DFT results

At the GGA-PBEsol level, rhombohedral La2CoMnO6 shows a magnetic moment of 0.60 μ_B/atom. Experiment gives La2CoMnO6 (P21/c) a saturation moment per atom of 0.568 μB (powder, 5 K, vibrating-sample magnetometry at 5 T). At the GGA-PBEsol level, GdCuGe in #194 shows a magnetic moment of 2.35 μ_B/atom. According to GGA-PBEsol, a (11-20)-oriented Co3PdNi2 surface in #187 (7.6 Å film) has a magnetic moment of 1.18 μ_B/atom. According to HISS, a slab model of the (001) surface of AgFeO2 (about 10 Å thick (on the ordered crystal's own axes)) (remark: doubtful: the run may have ended in a false, metastable or unconverged electronic or spin state) has a magnetic moment of 0.50 μ_B/atom. According to r²SCAN, a slab model of the (0001) surface of MnIr2Al4 (about 13 Å thick (on the ordered crystal's own axes), with In for the outermost Al) has a magnetic moment of 0.48 μ_B/atom. According to GGA-PBEsol, a (10-10)-oriented Y2Fe3Al surface in #194 (8.9 Å film) has a magnetic moment of 0.81 μ_B/atom. According to r²SCAN, Ni12AlAgCu2 in P-1 has a magnetic moment of 0.42 μ_B/atom. At the HSE06 level, a (010)-oriented CoCu3 surface in #12 (7.4 Å film) shows a magnetic moment of 0.50 μ_B/atom. According to HSE06, a (100)-oriented Fe6PtNi2 surface in #12 (10.5 Å film) has a magnetic moment of 2.32 μ_B/atom. At the r²SCAN level, the (11-20) surface of HNiOCl in P63mc (8.3 Å film) shows a magnetic moment of 0.50 μ_B/atom. At the GGA-PBEsol level, Sc3Ti3FeSb2 in P-62m shows a magnetic moment of 0.24 μ_B/atom. According to HSE06, a slab model of the (10-10) surface of LiTl2TiCl6 (about 12 Å thick (on the ordered crystal's own axes), with Br for the outermost Cl) has a magnetic moment of 0.10 μ_B/atom. At the HISS level, a (001)-oriented FeCoNi3 surface in #63 (5.2 Å film) (remark: doubtful: the cells may be in different spin or electronic states, so their differences needn't come from the stated change) shows a magnetic moment of 1.57 μ_B/atom. At the rVV10 level, a free-standing 2D crystal of Hf2Zr2VSe10 in #12 (2 layers) shows a magnetic moment of 0.08 μ_B/atom. According to LDA, a (100)-oriented Ti2NbVO8 surface in #44 (9.8 Å film) has a magnetic moment of 0.16 μ_B/atom. According to LDA, Pt6Ir4AlCo in Amm2 (remark: not the ground state) has a magnetic moment of 0.19 μ_B/atom. According to HSE06, the (100) surface of Gd2BiO2 in I4/mmm (5.8 Å film) has a magnetic moment of 2.84 μ_B/atom. According to GGA-PBEsol, a (11-20)-oriented Ir3Co4 surface in #160 (3.9 Å film) has a magnetic moment of 0.98 μ_B/atom. At the GGA-PBEsol level, a (100)-oriented BaMn2Bi2 surface in #139 (4.5 Å film) (remark: not the ground state) shows a magnetic moment of 1.55 μ_B/atom. According to HSE06, the (100) surface of B19 TiAu in Pmma (4.6 Å film) has a magnetic moment of 0.98 μ_B/atom. According to HSE06, a (110)-oriented RhCo surface in #141 (6.4 Å film) has a magnetic moment of 1.68 μ_B/atom. At the rMS-RPBEl level, C15 LaCo2 shows a magnetic moment of 0.50 μ_B/atom. According to optPBE-vdW, a (001)-oriented Nb4CrN5 surface in #87 (8.6 Å film) has a magnetic moment of 0.30 μ_B/atom. According to vdW-DF-C09, a (100) film of VZnGa2 (about 9 Å thick, with Ti for the outermost V) has a magnetic moment of 0.07 μ_B/atom. At the mTASK level, K2MnH6 in #225 shows a magnetic moment of 0.33 μ_B/atom. At the HSE06 level, FeCu4Se4 in #121 shows a magnetic moment of 0.44 μ_B/atom. At the HSE06 level, a slab model of the (101) surface of Fe3Pt2Pd (about 10 Å thick ({301} on the underlying tetragonal axes), with Ag for the outermost Pt) shows a magnetic moment of 1.78 μ_B/atom. At the rev-vdW-DF2 level, Ag2CrBr6 in #148 (remark: doubtful: the smearing may have much effect on the result) shows a magnetic moment of 0.23 μ_B/atom. According to r²SCAN, the (100) surface of MnB in Cmcm (8.7 Å film) has a magnetic moment of 1.28 μ_B/atom. At the LAK level, Rb2MgCrH6 in P-3m1 shows a magnetic moment of 0.20 μ_B/atom. According to HSE06, YU3Bi4 in Pm-3m has a magnetic moment of 1.12 μ_B/atom. At the r²SCAN level, a (100)-oriented USbSe surface in #129 (6.1 Å film) shows a magnetic moment of 0.86 μ_B/atom.